Calculated properties

PET-OMAD-S (machine-learned potential) predicts that tetragonal CdZnPb2As4 (I-4) (with the lattice vectors of CdZnPb2Sb4) (remark: without LO-TO splitting) has a top zone-centre optical mode of 153 cm-1.
PBEsol gives cubic La2Rh6BC (Fm-3m) (with the lattice vectors of Sm2Rh6BC) (remark: without LO-TO splitting) a top zone-centre optical mode of 625 cm-1.
PET-MAD-S 1.6 (machine-learned potential) predicts that tetragonal ZnSc2Hf (P4/mmm) (remark: without LO-TO splitting) has a top zone-centre optical mode of 200 cm-1.
PBEsol+D3(BJ) predicts that orthorhombic Na2AgCl3 (Immm) ((001)-plane biaxial strain: +1%) (remark: without LO-TO splitting) has a top zone-centre optical mode of 224 cm-1.
r²SCAN predicts that Au2Cu2SnSb (I4mm) (+1% biaxial strain in the (001) plane) (remark: without LO-TO splitting) has a top zone-centre optical mode of 175 cm-1.
r²SCAN gives trigonal NaMgAu2In2 (P-3m1) (remark: without LO-TO splitting) a top zone-centre optical mode of 223 cm-1.
HSE12 predicts that cubic Pt3Rh (Pm-3m) (remark: without LO-TO splitting) has a top zone-centre optical mode of 211 cm-1.
PET-OMat-S (machine-learned potential) predicts that SrZnTeO5 (C2/c) (remark: without LO-TO splitting) has a top zone-centre optical mode of 727 cm-1.
r²SCAN predicts that rhombohedral ScAgSeTe (R-3m) (remark: without LO-TO splitting) has a top zone-centre optical mode of 219 cm-1.
PBEsol predicts that ZnInGaTe2S2 (P1) (remark: without LO-TO splitting) has a top zone-centre optical mode of 318 cm-1.
PET-OMat-S (machine-learned potential) gives tetragonal Ti2PdNi3Al2 (P-4m2) ([001]–[100] shear strain: +3%) (remark: without LO-TO splitting) a top zone-centre optical mode of 337 cm-1.
r²SCAN predicts that orthorhombic Si2CN4 (Aea2) ((001)-plane biaxial strain: -0.5%) (remark: without LO-TO splitting) has a top zone-centre optical mode of 2352 cm-1.
AM05 predicts that cubic aluminum nitride (F-43m) ([001]–[110] shear strain: +1.2%) (remark: without LO-TO splitting) has a top zone-centre optical mode of 655 cm-1. Measurements on AlN (F-43m) find a highest zone-centre phonon of 646 cm⁻¹ (film, infrared spectroscopic ellipsometry).
MACE-MPA-0 (machine-learned potential) gives tetragonal KGaSiS4 (I-4) (remark: without LO-TO splitting) a top zone-centre optical mode of 452 cm-1.
PBEsol predicts that MnIr2 (Cmmm) (+1.2% uniaxial strain along [010]) (remark: without LO-TO splitting) has a top zone-centre optical mode of 241 cm-1.
PBEsol gives Cu3Sn (I4/mmm) (remark: without LO-TO splitting) a top zone-centre optical mode of 208 cm-1.
MEAM (force field) predicts that L12 Pt3Al ((110)-plane biaxial strain: +1.6%) (remark: without LO-TO splitting) has a top zone-centre optical mode of 366 cm-1.
r²SCAN gives V2Fe (Fddd) (remark: without LO-TO splitting) a top zone-centre optical mode of 340 cm-1.
PET-OMat-S (machine-learned potential) predicts that tetragonal Ba2ZrS2Se2 (I4/mmm) (remark: without LO-TO splitting) has a top zone-centre optical mode of 319 cm-1.
MACE-MPA-0 (machine-learned potential) predicts that monoclinic In2Ti2O7 (C2/m) (remark: without LO-TO splitting) has a top zone-centre optical mode of 811 cm-1.
r²SCAN gives Heusler TiCo2Ge ((110)-plane biaxial strain: -1%) (remark: without LO-TO splitting) a top zone-centre optical mode of 276 cm-1.
LDA predicts that purple plague (AuAl2) (Fm-3m) (remark: without LO-TO splitting) has a top zone-centre optical mode of 270 cm-1.
PBEsol gives VCo3Al2 (P4/mmm) (on the lattice of VCo3Ga2) (remark: without LO-TO splitting) a top zone-centre optical mode of 361 cm-1.
SevenNet-0 (machine-learned potential) gives YSc3Al4Si4 (Cm) (remark: without LO-TO splitting) a top zone-centre optical mode of 329 cm-1.
r²SCAN gives Y3Ni2Ag (P4/mmm) (remark: without LO-TO splitting) a top zone-centre optical mode of 182 cm-1.
r²SCAN predicts that monoclinic La2Ag2O5 (C2/m) (at a pressure of 8 GPa) (remark: without LO-TO splitting) has a top zone-centre optical mode of 572 cm-1.
PET-OMAD-S+D3(BJ) (machine-learned potential) gives orthorhombic ordered CdSe0.6Te0.4 (Imm2) ((010)-plane biaxial strain: -0.8%) (remark: without LO-TO splitting) a top zone-centre optical mode of 202 cm-1.
r²SCAN gives tetragonal HfSnS4 (I-4) (remark: without LO-TO splitting) a top zone-centre optical mode of 388 cm-1.
HSE06 gives NaICl (P1) (remark: without LO-TO splitting) a top zone-centre optical mode of 311 cm-1.
r²SCAN predicts that tetragonal Cd3SnSe4 (I-42m) (remark: without LO-TO splitting) has a top zone-centre optical mode of 174 cm-1.
PET-MAD-S 1.6 (machine-learned potential) gives V4SiSnC2 (P-6m2) (on the lattice of V4GaSnC2) (remark: without LO-TO splitting) a top zone-centre optical mode of 624 cm-1.
MACE-MPA-0 (machine-learned potential) predicts that orthorhombic ordered Al0.5In0.5Sc (Pmmm) (with the lattice vectors of MgSc2In) (remark: without LO-TO splitting) has a top zone-centre optical mode of 220 cm-1.